First-principles data

Calculations on AgLuO2 (I41/amd) with SevenNet-0 (machine-learned potential) yield an E_form of -2.24 eV per atom. Calculations on Mn2PtPd (#47) with optB86b-vdW yield a DOS near EF (about ±0.4 eV) of 0.530 states/eV per atom and a maximum spin magnetic moment on a single atom of 3.662 μ_B. Experiment gives Mn2PtPd (L1_0 (CuAu-I type), Pt/Pd disordered, P4/mmm) an ordered moment of 4.093 μB (for Mn, 296 K, neutron powder diffraction). Calculations on Hf2TiN3 (#164) (+4.5% biaxial strain in the (0001) plane, other dimensions held) with DFT (PBE) yield a DOS near EF (about ±0.2 eV) of 0.392 states/eV per atom, an energy relative to the unstrained structure of 75.43 meV per atom and an average in-plane stress (tensile positive) of 22.41 GPa. Calculations on SnGeO4 (#65) (+1% biaxial strain in the (001) plane, other dimensions held) with PET-MAD-S 1.6 (machine-learned potential) yield an energy relative to the unstrained structure of 3.035 meV per atom and an average in-plane stress (tensile positive) of 4.399 GPa. With DFT (PBEsol), we obtain for Mn3S2Se (#119) (spins alternating (100) planes) a maximum spin magnetic moment on a single atom of 3.898 μ_B and a total energy relative to the ferromagnetically initialized calculation of -360.7 meV per Mn atom. Calculations on TiPdZn2 (P4/mmm) (+0.8% biaxial strain in the (100) plane) with DFT (PBEsol) yield a mean atomic volume of 14.4 A^3/atom. With DFT (PBE), we obtain for AuAg2Cd (Fm-3m) a DOS near EF (about ±0.2 eV) of 0.273 states/eV per atom and a mean Fermi speed of 13.61 10⁵ m/s. Calculations on Pb7S6Se (#12) with mBJ (remark: doubtful) yield a mh* (harmonic average over directions) of 0.188 m0. Calculations on ScGaAlN3 (#156) (+5.4% shear strain between [1-100] and [11-20]) with GW (G₀W₀@PBE) yield a calculated energy gap of 2.34 eV. Calculations on Rh (#225) with PW91 yield a DOS near EF (about ±0.2 eV) of 1.267 states/eV per atom and a mean Fermi speed of 6.233 10⁵ m/s. Calculations on PbGeO2 (#36) (on the lattice of SnGeO2) with rev-vdW-DF2 (remark: doubtful) yield a mh* (harmonic average over directions) of 1.416 m0. With rVV10, we obtain for MoTaTe4 (#187) a mean atomic volume of 27.6 A^3/atom. Calculations on Hg4MgSeTe4 (#82) (+1.5% uniaxial strain along [110]) with MACE-MPA-0 (machine-learned potential) yield an energy relative to the unstrained structure of 0.749 meV per atom and a uniaxial tensile stress (negative in compression) of 0.461 GPa. With DFT (LDA), we obtain for TaNbC2 (#174) a DOS near EF (about ±0.4 eV) of 0.533 states/eV per atom. Calculations on NbWV2O8 (#35) with DFT (PBEsol) yield a mean atomic volume of 10.6 A^3/atom. With DFT (PBE), we obtain for MnCoB (#69) a D_calc of 7.762 g/cm3, a mean nearest-neighbor separation of 2.136 Å, a cell length a of 4.184 Å, a unit-cell parameter b of 7.060 Å, a c of 7.223 Å and an average distance from the Mn site to its 15 nearest neighbors of 2.482 Å. Calculations on Li2BrCl (Fd-3m) with HSE06@PBE yield a calculated energy gap of 6.36 eV. With PBE+U, we obtain for Sr3ScNiO6 (R-3c) a mean atomic volume of 13.7 A^3/atom. Calculations on Sc3Al2N5 (#71) (+3% shear strain between [100] and [001]) with DFT (PBEsol) yield an electron effective mass m* of 0.35 m0. With DFT (PBE), we obtain for Hf2Ge (I4/mcm) (-1% biaxial strain in the (001) plane) a cell length a of 6.566 Å, a c of 5.357 Å, a D_calc of 12.36 g/cm3, a mean nearest-neighbor separation of 2.772 Å, a minimum first-shell distance around Hf of 2.819 Å and a maximum first-shell bond length around hafnium of 3.508 Å. In experiments on unstrained Hf2Ge (CuAl2 type, I4/mcm), a = 6.574, c = 5.361 Å. With DFT (PBE), we obtain for Fe3AlO6 (#146) (+1.6% uniaxial strain along [0001]) a cell length a of 4.955 Å, a c of 13.93 Å, a D_calc of 4.885 g/cm3, a mean nearest-neighbor separation of 1.915 Å, a minimum first-shell distance around Al of 1.889 Å and a maximum first-shell bond length around aluminum of 1.986 Å. Calculations on GaAl2 (C2/c) (at 16 GPa) with DFT (PBEsol) yield a calculated energy gap of 0.00 eV. Calculations on CuAu-ordered InGaP2 (#115) with DFT (PBE) yield a cell length a of 4.042 Å, a c of 5.763 Å, a D_calc of 4.347 g/cm3, a mean nearest-neighbor separation of 2.449 Å, a minimum first-shell distance around P of 2.415 Å and a maximum first-shell bond length around phosphorus of 2.553 Å. With DFT (PBE), we obtain for WTi2VO8 (Pmmm) (on the lattice of WNb2VO8) a mean nearest-neighbor separation of 1.990 Å and an average distance from the Ti site to its 6 nearest neighbors of 2.030 Å. Calculations on Ge2STe (Pm) (-1.6% biaxial strain in the (100) plane) with PET-OMat-S (machine-learned potential) yield a mean atomic volume of 26.1 A^3/atom. With DFT (PBE), we obtain for Zn3Se2Te (#44) a D_calc of 5.255 g/cm3, a mean nearest-neighbor separation of 2.511 Å, a cell length a of 4.162 Å, a unit-cell parameter b of 12.47 Å, a c of 5.864 Å and an average distance from the Zn site to its 4 nearest neighbors of 2.547 Å. Calculations on Bi2InGaO6 (#187) with BLYP yield a mh* (harmonic average over directions) of 1.332 m0. With MACE-MPA-0 (machine-learned potential), we obtain for Pt3P2Se2 (I213) a G_Hill of 18.09 GPa, an aggregate Young's modulus Y (VRH) of 50.14 GPa, an elastic constant C11 of 92.89 GPa, an elastic constant C12 of 63.62 GPa, an elastic constant C44 of 20.84 GPa and a Hill-averaged Poisson ratio of 0.386. Calculations on Ba2Si3Ge (#5) with DFT (PBEsol) yield a DOS near EF (about ±0.4 eV) of 0.331 states/eV per atom. With vdW-DF-C09, we obtain for Ca2Fe2OS2F2 (#139) a mean atomic volume of 14.0 A^3/atom. Calculations on Li6In5Al (P3m1) (at 10 GPa) with revPBE+D3(BJ) yield a DOS near EF (about ±0.4 eV) of 0.144 states/eV per atom. With DFT (PBEsol), we obtain for MoAsBr (#187) a DOS near EF (about ±0.2 eV) of 0.937 states/eV per atom.